Formula; Space group; System; Functional; Formation energy from the elements [eV/atom]; measured
Co5Ni2Pt5; P-1; -; r2SCAN; -0.12; -
Gd4NiHf2O12; P-1; -; r2SCAN; -3.28; -
Sr16Hf7PoO32; P2/m; -; r2SCAN; -3.28; -
TiW4C5; P63/mmc; -; r2SCAN; -0.35; -
CsLiZn10Al2; I4/m; -; r²SCAN+rVV10; -0.05; -
GdSn3V7WO28; P1; -; r2SCAN; -2.41; -
Th5Be4Ga2Si5; P-3m1; -; r2SCAN; -0.60; -
Nb2InN; P-3m1; -; r2SCAN; -0.62; -
Ti3ON3; I-43m; -; r2SCAN; -2.08; -
NiTc2O8; P-3c1; -; r²SCAN+U; -1.56; -
ZnSc2Se4; Pnma; -; r²SCANh; -1.67; -
Zn6(IO6)2(O2); P-1; -; r2SCAN; -0.90; -
RuZn16Ge8Si7As32; P-4; -; r²SCANh; -0.26; -
Mg2V2O7; C2/m; -; r²SCAN+U; -2.68; Mg2V2O7 (P-1): formation enthalpy -2835 kJ/mol (298 K, Kubaschewski's thermochemical tables)
Sc2AlSb3O12; P21/c; -; r²SCAN+rVV10; -2.52; -
BeWN2; R3m; -; r2SCAN; -0.91; -
Zn5BeCl4; I-4; -; r2SCAN; -0.53; -
ScV17B36; P6/mmm; -; r2SCAN; -0.79; -
CsC8Bi3; P21/m; -; r²SCAN+rVV10; -0.04; -
AlSi12C12NH; P-3m1; -; r²SCAN+rVV10; -0.39; -
Sc3Hf2Ga3; P63/mcm; no spin; r2SCAN; -0.54; -
Rh3Cd2P; P4132; -; r2SCAN; -0.50; -
Pd4Zn3Al; P4/mmm; -; r2SCAN; -0.67; -
Ba7Hf4Nb2O18N; I4/mmm; -; r2SCAN; -3.36; -
SrPbCdF6; P-3m1; -; r²SCAN+rVV10; -3.12; -
ordered Ga0.8Al0.2N; I-4m2; -; r2SCAN; -0.82; -
Ni2Rh3Hg2Zn3Al; I4mm; -; r2SCAN; -0.37; -
ReC12As3N12F32; P1; -; r2SCAN; -1.33; -
Li5AlF8; P63mc; -; r2SCAN; -3.37; -
V3F14; I4/m; -; r²SCAN+rVV10; -2.94; -
Sr3CaHfO6; R-3c; -; r2SCAN; -3.28; -
ScSBr; R3m; -; HSE06+D3; -2.03; -